First-principles data

| crystal | space group | functional | remark | result | lab value |
|---|---|---|---|---|---|
| 2H-BaMnO3 | P63/mmc | PBEsol+U | not the ground state | maximum atom-resolved spin moment 2.950 μB | ordered moment = 1.31 μB (for Mn, 1.7 K, neutron powder diffraction) |
| ordered In₀.₂₅Ga₀.₂₅Al₀.₅N | Cm, monoclinic | r2SCAN+rVV10 | doubtful: it includes the strain energy of another functional's geometry | enthalpy of formation -1.01 eV atom⁻¹ | - |